revPBE predicts that HfSi3O8 (P2/m) (on the lattice of GeSi3O8) has a mean electron effective mass of 0.82 m_e. DFT (r2SCAN) predicts that monoclinic NbTa2CN2 (Pm, no. 6) (+2.25% uniaxial strain along [010], other dimensions held) has a mean distance to the nearest neighbour of 2.098 Å, a shortest distance from N to its first shell of neighbours of 2.032 Å and a longest distance from N to its first shell of neighbours of 2.224 Å. r²SCAN+D3(BJ) predicts that monoclinic Pt3TiSe8 (C2/m, no. 12) (-1.2% biaxial strain in the (100) plane) has a density of states within about 0.4 eV of the Fermi level of 0.234 states/eV per atom, an energy relative to the unstrained cell of 2.268 meV/atom and a mean in-plane stress, positive in tension of -1.560 GPa. DFT (LDA) gives orthorhombic ZrHfO4 (Pmmn, no. 59) (remark: doubtful: it includes the strain energy of another functional's geometry) a formation energy of -3.84 eV/atom. EAM (force field) gives trigonal NiFe2 (P-3m1, no. 164) (-1% biaxial strain in the (0001) plane) an energy relative to the unstrained cell of 2.302 meV/atom and a mean in-plane stress, positive in tension of -3.322 GPa. Experimentally, unstrained CaF2 (fluorite, Fm-3m) has a highest zone-centre phonon of 323 cm⁻¹ (single crystal, 300 K, Raman spectroscopy). revPBE gives cubic CaF2 (+2.25% shear strain between [001] and [110]) (remark: without LO-TO splitting) a highest zone-center phonon frequency of 294 cm-1. DFT (PBEsol) gives InAlPSb (R3m) (on the lattice of InGaPSb) a density of states within about 0.2 eV of the Fermi level of 0.079 states/eV per atom. DFT (PBEsol) gives orthorhombic VCrO4 (Cmcm, no. 63) (+1.6% biaxial strain in the (010) plane) (remark: not the ground state) a mean electron effective mass of 0.97 m_e. DFT (PBE) predicts that a sheet of SnO (+4.8% uniaxial strain along a shortest lattice vector, other dimensions held) (remark: doubtful) has a mean electron effective mass of 0.45 m_e. vdW-DF-cx gives trigonal Ge2Sc2Te5 (P3m1, no. 156) a density of states within about 0.4 eV of the Fermi level of 0.247 states/eV per atom and an energy relative to the P-3m1 order with 29% unlike pairs of 6.488 meV/atom. DFT (PBE) gives Fe5Ni (Cmmm) (at 7.5 GPa) a volume of 11.3 Å³/atom. CHGNet 0.3.0 (machine-learned potential) gives Ga2AlAs3 (Imm2) (remark: without LO-TO splitting) a highest zone-center phonon frequency of 207 cm-1. DFT (PBE) gives CuPt-ordered Ga2AsSb (at 4.5 GPa) a density of states within about 0.2 eV of the Fermi level of 0.018 states/eV per atom. DFT (PBE) predicts that ZrTiO4 (Pmn21) (-1.5% biaxial strain in the (001) plane) (remark: doubtful) has a mean electron effective mass of 1.56 m_e. In experiments on unstrained SiO2 (C2/c), the volume is 12.67 Å³/atom (298 K, diffraction). DFT (PBEsol) predicts that moganite (SiO2) (+2% uniaxial strain along [001]) has a volume of 13.3 Å³/atom. HSE03 gives tetragonal Mn2SeTe (P-4m2, no. 115) (remark: not the ground state) a net magnetic moment of 2.50 μB/atom. WC gives KAlTe2 (I4/mcm) a calculated band gap of 1.62 eV. DFT (r2SCAN) predicts that a sheet of SnS (remark: doubtful: it relaxed to a cell whose proportions differ from the given one's by over 8%) has an ionization energy of 5.02 eV. LAK predicts that PtPdNi2Si4 (Pm) has a density of states within about 0.2 eV of the Fermi level of 0.252 states/eV per atom. DFT (r2SCAN) predicts that monoclinic MgLi2GeO4 (C2/m, no. 12) (remark: doubtful) has a hole mass (harmonic mean over directions) of 1.248 m_e. MACE-MPA-0 (machine-learned potential) gives rhombohedral Ga2LaBO6 (R32, no. 155) a formation energy of -2.17 eV/atom. PET-MAD-S 1.6 (machine-learned potential) gives trigonal GaAl5P6 (P31m, no. 157) (+0.8% biaxial strain in the (0001) plane) an energy relative to the unstrained cell of 1.521 meV/atom and a mean in-plane stress, positive in tension of 1.477 GPa. DFT (r2SCAN) predicts that Pb2ZrTiO6 (Pmm2) (+1% biaxial strain in the (001) plane, other dimensions held) (remark: doubtful) has a hole mass (harmonic mean over directions) of 0.585 m_e. DFT (PBE) predicts that cubic AlGaP2 (F-43m, no. 216) has an energy relative to the R3m order of 0.004 meV/atom. DFT (PBEsol) gives monoclinic SiGe5N8 (Pm, no. 6) a volume of 12.0 Å³/atom. DFT (PBEsol) predicts that trigonal Zn3CdMg2Se6 (P3m1, no. 156) (-1% biaxial strain in the (11-20) plane) has a calculated band gap of 1.06 eV. DFT (r2SCAN) predicts that cubic AgRb2SbCl6 has a volume of 29.9 Å³/atom. DFT (PBEsol) predicts that a sheet of WTeSe (+1.5% biaxial strain in its plane) has an ionization energy of 4.93 eV. MACE-MPA-0 (machine-learned potential) predicts that orthorhombic AlGaSc2 (Cmmm, no. 65) has a bulk modulus of 76 GPa. MACE-MPA-0 (machine-learned potential) predicts that rhombohedral AgLiO (R3m, no. 160) has a volume of 12.5 Å³/atom. PBE+D3(BJ) gives monoclinic Sn3HfS8 (C2/m, no. 12) a calculated band gap of 0.46 eV. DFT (PBE) gives tetragonal InTi (P4/mmm, no. 123) (remark: without LO-TO splitting) a highest zone-center phonon frequency of 226 cm-1.